Si<sub>2</sub>CGe in P-4m2, neutral interstitial lithium atom (Li<sub>i</sub>), vs. pure elements, 32 atoms/cell
functional: PET-OMat-S (machine-learned potential)
formation energy: 0.45 eV

WRe, (010) film, about 9 Å thick ({110} on the underlying cubic axes)
functional: rSCAN
workfunction: 5.14 eV

β-Ge<sub>3</sub>N<sub>4</sub>
functional: revPBE
calculated smallest valence-to-conduction band gap at the same k-point: 2.215 eV

Li4PdCdIn2 in R3m
functional: AM05
DOS within ~0.4 eV of E<sub>F</sub>: 0.328 states/eV per atom

ZrTiC<sub>2</sub> in Pmmn
functional: DFT-PBE
DOS within ~0.2 eV of E<sub>F</sub>: 0.152 states/eV per atom

PdAs<sub>2</sub> in Pa-3
functional: PET-OMat-S (machine-learned potential)
atomic volume: 18.7 Å³ per atom
observed: volume = 17.87 Å³/atom (diffraction)

HfZrCN in P4/mmm
functional: PET-OMAD-S (machine-learned potential)
formation energy: -1.52 eV/atom

Ru<sub>2</sub>Al<sub>3</sub> in I4/mmm, indium incorporated on the aluminum sublattice (In<sub>Al</sub>) (next to 9 Al and 5 Ru), substituted fraction x = 1/27
functional: DFT-PBE
remark: doubtful: it includes the strain energy of another functional's geometry
substitution energy E<sub>sub</sub>: 1.97 eV

B<sub>6</sub>N<sub>3</sub>As<sub>2</sub>P in P31m
functional: DFT-HSE06
calculated smallest valence-to-conduction band gap at the same k-point: 0.900 eV

3R-MoS2 in R3m, sheet, 2 layers
functional: PBE0@PBE
remark: doubtful
ionisation energy: 5.91 eV
observed: MoS2 (2H monolayer, P63/mmc): ionisation energy = 6.02 eV (monolayer, UPS)

CaCu2Si2 in I4/mmm
functional: DFT-PBE
lattice parameter along the a axis: 4.075 Å
c-axis lattice parameter: 9.898 Å
observed: a = 4.04, c = 10 Å

Al4PAs3 in Pmm2, Pb substituting for Al (next to 4 As), 6.25% Pb
functional: DFT (LDA)
remark: doubtful
total magnetization of the cell: 0.012 Bohr magnetons
maximum site-projected spin moment: 0.001 Bohr magnetons

ZrSSe in P3m1, neutral vacant sulfur site (Va<sub>S</sub>), vs. pure elements, 27 atoms/cell
functional: DFT (LDA)
remark: doubtful: it includes the strain energy of another functional's geometry
formation energy: 3.54 eV

WNbSe<sub>2</sub>Te<sub>2</sub> in P3m1
functional: rVV10
remark: doubtful: the average over energy may be far from the value at the Fermi level itself, and can even change the other way
DOS within ~0.4 eV of E<sub>F</sub>: 0.464 states/eV per atom

Ta<sub>3</sub>S<sub>2</sub> in Aem2, titanium incorporated on the tantalum sublattice (Ti<sub>Ta</sub>) (site 4 of 4), substituted fraction x = 1/24
functional: DFT-PBE
calculated HOMO-LUMO gap: 0.000 eV

ZrPdTe<sub>4</sub> in C2/m
functional: DFT-PBEsol
remark: doubtful: the cell and its end members may not have kept one structure
mixing energy relative to PdTe<sub>2</sub> and ZrTe<sub>2</sub> in the P-3m1 structure: 129.5 meV/atom